Simulation summary

In experiments on MgSiAs2 (I-42d) at ambient pressure, a = 5.908, c = 10.6 Å.
Q: What does DFT (r2SCAN) give for chalcopyrite MgSiAs$_{2}$ (at a pressure of 0.5 GPa)?
A: The a is 5.905 angstrom, the c is 10.65 angstrom, the mass per unit volume is 3.616 g/cm3, the avg. NN distance r$_{NN}$ is 2.418 angstrom, the shortest bond length from Si to its first coordination sphere is 2.354 angstrom and the longest Si–X distance (X = first-shell neighbor) is 2.354 angstrom.

Q: What does DFT (PBEsol) give for ordered YSc$_{0.5}$In$_{0.5}$N$_{2}$ in #123?
A: The Hill shear modulus is 121.4 GPa, the Young's modulus (Voigt–Reuss–Hill average) is 296.2 GPa, the C$_{11}$ is 330.5 GPa, the C$_{12}$ is 99.24 GPa, the C$_{13}$ is 96.06 GPa and the C$_{33}$ is 342.5 GPa.

Task: estimate the SevenNet-l3i5 (machine-learned potential) result for Mg$_{2}$BiS in #166.
Answer: formation enthalpy -0.7 eV atom⁻¹

Task: estimate the DFT (r2SCAN) result for K2NaVO8 in I-42m.
Answer: m$_{e}$* 4.45 m_0

Q: What does HISS give for Ba$_{2}$AgAsO$_{6}$ in #87 (at the lattice parameters of Ba$_{2}$AgSbO$_{6}$)?
A: The computed minimum direct energy gap is 2.259 eV.

Q: What does DFT (PBEsol) give for ordered Sr$_{0.5}$Ca$_{0.5}$AuGa in #164?
A: The cell volume per atom is 22 Å^3/atom.

Task: estimate the evGW0@r2SCAN result for ordered K$_{0.5}$Rb$_{0.5}$AlSe$_{2}$ in #6 (at the lattice parameters of KRbAl$_{2}$S$_{4}$).
Answer: computed band-gap energy 4.7 eV

Experiment gives SrO (Fm-3m) a highest zone-centre phonon of 227 cm⁻¹ (infrared dielectric response).
Q: What does rigid-ion Morse (force field) give for SrO in #194 (remark: without LO-TO splitting)?
A: The maximum zone-center phonon frequency (no LO-TO splitting) is 412 cm^-1.

Task: estimate the hybrid DFT (HSE06) result for ordered Mg$_{0.25}$Hg$_{0.75}$S$_{0.75}$Te$_{0.25}$ in #31 (at the lattice parameters of CdHg$_{3}$S$_{3}$Te).
Answer: computed band-gap energy 1.1 eV

Q: What does DFT (PBEsol) give for CsO$_{4}$I in #216 (remark: doubtful: two programs disagree under PBEsol)?
A: The formation enthalpy is -0.8 eV atom⁻¹.

Q: What does DFT (LDA) give for V$_{6}$PdSb in #200 (remark: doubtful: it includes the strain energy of another functional's geometry)?
A: The formation enthalpy is -0.1 eV atom⁻¹.

Q: What does HSE06+BSE give for Si$_{2}$CN$_{4}$ in #41?
A: The binding energy E$_{b}$ of the lowest-energy direct exciton is 1.831 eV and the real part of the complex refractive index at 589 nm with excitonic effects is 1.901.

Task: estimate the MACE-MPA-0 (machine-learned potential) result for BaAs$_{2}$P in #12.
Answer: Hill shear modulus 15.57 GPa, Young's modulus (Voigt–Reuss–Hill average) 40.67 GPa, Hill-averaged Poisson ratio 0.306, polycrystalline longitudinal sound velocity 3.396 km/s, polycrystalline transverse sound velocity 1.796 km/s and elastic-constant Debye temperature T$_{D}$ 198.3 K

Task: estimate the Stillinger-Weber (force field) result for ordered Cd$_{0.4}$Zn$_{0.6}$S$_{0.4}$Te$_{0.6}$ in #160 (ε$_{biax}$ = +0.8% in the (0001) plane) (remark: without LO-TO splitting).
Answer: maximum zone-center phonon frequency (no LO-TO splitting) 414 cm^-1

Task: estimate the hybrid DFT (HSE06) result for Ti$_{2}$IrAg in #123 (at the lattice parameters of Sc$_{2}$IrAg).
Answer: D(E) averaged from about 0.2 eV below to about 0.2 eV above E$_{F}$ 0.443 states/eV per atom and ⟨v$_{F}$⟩ 2.523 10⁵ m/s

Q: What does SOGGA give for ScSbSe in #129?
A: The bulk modulus B is 64 GPa.

Task: estimate the DFT (PBEsol) result for Cr2MoMn in R-3m (remark: doubtful).
Answer: cell volume per atom 12 Å^3/atom

Task: estimate the LAK result for Ti$_{4}$AuZn in #123 (at the lattice parameters of Ti$_{4}$NiZn).
Answer: D(E) averaged from about 0.2 eV below to about 0.2 eV above E$_{F}$ 0.533 states/eV per atom

Task: estimate the PET-OMAD-S (machine-learned potential) result for PbCd$_{3}$Te$_{4}$ in #8.
Answer: frequency of the lowest Γ-point optical mode (negative values denote imaginary frequencies) 21.57 cm^-1

Q: What does hybrid DFT (HSE06) give for SnSSe in #109 (uniaxial strain ∥ [110]: +1.5%, transverse dimensions constant)?
A: The computed minimum direct energy gap is 1.505 eV.

Q: What does DFT (r2SCAN) give for Ti$_{2}$PtPd$_{3}$ in #25 (remark: doubtful: it relaxed to a cell whose proportions differ from the given one's by over 8%)?
A: The cell volume per atom is 15 Å^3/atom.

Task: estimate the LDA (VWN) result for AgInTe2 in R-3m (remark: doubtful).
Answer: D(E) averaged from about 0.2 eV below to about 0.2 eV above E$_{F}$ 0.514 states/eV per atom

Q: What does DFT (r2SCAN) give for MgTiCuZn in #216 (at a pressure of 20 GPa)?
A: The D(E) averaged from about 0.2 eV below to about 0.2 eV above E$_{F}$ is 0.445 states/eV per atom and the ⟨v$_{F}$⟩ is 4.773 10⁵ m/s.

Q: What does DFT (r2SCAN) give for ordered Cs$_{0.75}$Rb$_{0.25}$Br in #65 (uniaxial [001] strain of +3%)?
A: The total energy per atom referenced to zero strain is 1.312 meV/atom and the axial stress under uniaxial loading (tensile positive) is 0.304 GPa.